Na2RuNbO6 [R-3] | DFT (r2SCAN) | maximum local magnetic moment: 1.40 μB | magnetisation μ0M: 0.00 T | ferromagnetic stabilization energy relative to the lowest competing magnetic order: -337 meV per magnetic atom
Rb2MnCl4 [I4/mmm] | DFT (PBE) | maximum local magnetic moment: 4.29 μB | magnetisation μ0M: 0.00 T | ferromagnetic stabilization energy relative to the lowest competing magnetic order: -73 meV per magnetic atom; vs experiment: ordered moment = 4.4 μB (tetragonal, for Mn, 4.2 K)
MnF3 [C2/c] | r²SCAN+rVV10 | maximum local magnetic moment: 3.27 μB | magnetisation μ0M: 0.96 T | ferromagnetic stabilization energy relative to the lowest competing magnetic order: 7 meV per magnetic atom; vs experiment: ordered moment = 4 μB (monoclinic, for Mn, 4.2 K)
Sr2Mn3O8 [R-3m] | DFT (r2SCAN) (remark: the magnetic order is undecided) | maximum local magnetic moment: 2.56 μB | magnetisation μ0M: 0.00 T | ferromagnetic stabilization energy relative to the lowest competing magnetic order: 0.0 meV per magnetic atom
SrLaFeO4 [P4/nmm] | r²SCAN+U | maximum local magnetic moment: 3.84 μB | magnetisation μ0M: 0.00 T | ferromagnetic stabilization energy relative to the lowest competing magnetic order: -220 meV per magnetic atom; vs experiment: SrLaFeO4 (K2NiF4 type, I4/mmm): ordered moment = 4.96 μB (single crystal, for Fe)
Cs3Cr3Te4 [P63/m, no. 176] | r²SCAN+rVV10 | maximum local magnetic moment: 3.51 μB | magnetisation μ0M: 0.00 T | ferromagnetic stabilization energy relative to the lowest competing magnetic order: -234 meV per magnetic atom
MnO2 [P42/m, no. 84] | r²SCAN+U | maximum local magnetic moment: 2.70 μB | magnetisation μ0M: 0.00 T | ferromagnetic stabilization energy relative to the lowest competing magnetic order: -13 meV per magnetic atom; vs experiment: MnO2 (rutile, P42/mnm): ordered moment = 2.34 μB (for Mn, neutron scattering)
NaCr2F6 [Cccm, no. 66] | r²SCAN+U (remark: the magnetic order is undecided) | maximum local magnetic moment: 2.94 μB | magnetisation μ0M: 0.27 T | ferromagnetic stabilization energy relative to the lowest competing magnetic order: -50.2 meV per magnetic atom
Co3Fe2O5(OH)5 [P1] | r²SCAN+rVV10 | maximum local magnetic moment: 3.83 μB | magnetisation μ0M: 0.00 T | ferromagnetic stabilization energy relative to the lowest competing magnetic order: -22 meV per magnetic atom
PbTcO3 [Imma, no. 74] | DFT (r2SCAN) | maximum local magnetic moment: 1.52 μB | magnetisation μ0M: 0.00 T | ferromagnetic stabilization energy relative to the lowest competing magnetic order: -307 meV per magnetic atom
Y2Os3Al [P63/mmc, no. 194] | DFT (r2SCAN) | maximum local magnetic moment: 0.46 μB | magnetisation μ0M: 0.13 T | spin polarization ratio at the Fermi energy (absolute value): 36 % | ferromagnetic stabilization energy relative to the lowest competing magnetic order: 4 meV per magnetic atom
Li2MgCoN2 [I-42d] | DFT (r2SCAN) | maximum local magnetic moment: 2.20 μB | magnetisation μ0M: 0.00 T | ferromagnetic stabilization energy relative to the lowest competing magnetic order: -95 meV per magnetic atom
Sr2Ca2Mn3O9 [Imm2, no. 44] | DFT (r2SCAN) | maximum local magnetic moment: 3.92 μB | magnetisation μ0M: 0.00 T | ferromagnetic stabilization energy relative to the lowest competing magnetic order: -151 meV per magnetic atom
W4Fe11Al5 [I4/m, no. 87] | DFT (r2SCAN) | maximum local magnetic moment: 2.90 μB | magnetisation μ0M: 0.00 T | spin polarization ratio at the Fermi energy (absolute value): 0.0 %
NaMnCrO4 [Imma] | r²SCAN+U | maximum local magnetic moment: 2.79 μB | magnetisation μ0M: 0.92 T | ferromagnetic stabilization energy relative to the lowest competing magnetic order: 11 meV per magnetic atom
EuMnO2 [P4/mmm] | DFT (r2SCAN) | maximum local magnetic moment: 6.58 μB | magnetisation μ0M: 0.67 T
PbCoCl4 [I-42d, no. 122] | r²SCAN+U | maximum local magnetic moment: 2.59 μB | magnetisation μ0M: 0.00 T | ferromagnetic stabilization energy relative to the lowest competing magnetic order: -1 meV per magnetic atom
NaMnSbO3 [P-1, no. 2] | r²SCAN+U | maximum local magnetic moment: 4.03 μB | ferromagnetic stabilization energy relative to the lowest competing magnetic order: -4 meV per magnetic atom
Al3CrO6 [Cm, no. 8] | r²SCAN+U | maximum local magnetic moment: 2.41 μB | magnetisation μ0M: 0.00 T | ferromagnetic stabilization energy relative to the lowest competing magnetic order: -11 meV per magnetic atom
EuTe [P63/mmc, no. 194] | DFT (PBE) | maximum local magnetic moment: 6.86 μB | magnetisation μ0M: 1.15 T | spin polarization ratio at the Fermi energy (absolute value): 100 % | ferromagnetic stabilization energy relative to the lowest competing magnetic order: 12 meV per magnetic atom; vs experiment: EuTe (NaCl type, Fm-3m): ordered moment = 6.94 μB (for Eu, extrapolated to 0 K)
Fe6RhAs [I4/mmm, no. 139] | DFT (r2SCAN) | maximum local magnetic moment: 2.97 μB | magnetisation μ0M: 2.06 T | spin polarization ratio at the Fermi energy (absolute value): 37 % | ferromagnetic stabilization energy relative to the lowest competing magnetic order: 166 meV per magnetic atom
MgVS2 [R-3m] | hybrid DFT (HSE06) | maximum local magnetic moment: 2.45 μB | magnetisation μ0M: 0.00 T | ferromagnetic stabilization energy relative to the lowest competing magnetic order: -83 meV per magnetic atom
Mn2MoO4 [P4122] | r²SCAN+U | maximum local magnetic moment: 4.20 μB | magnetisation μ0M: 0.27 T | ferromagnetic stabilization energy relative to the lowest competing magnetic order: -44 meV per magnetic atom
CoVO4 [I-4, no. 82] | r²SCAN+U | maximum local magnetic moment: 2.85 μB | magnetisation μ0M: 0.00 T | ferromagnetic stabilization energy relative to the lowest competing magnetic order: -14 meV per magnetic atom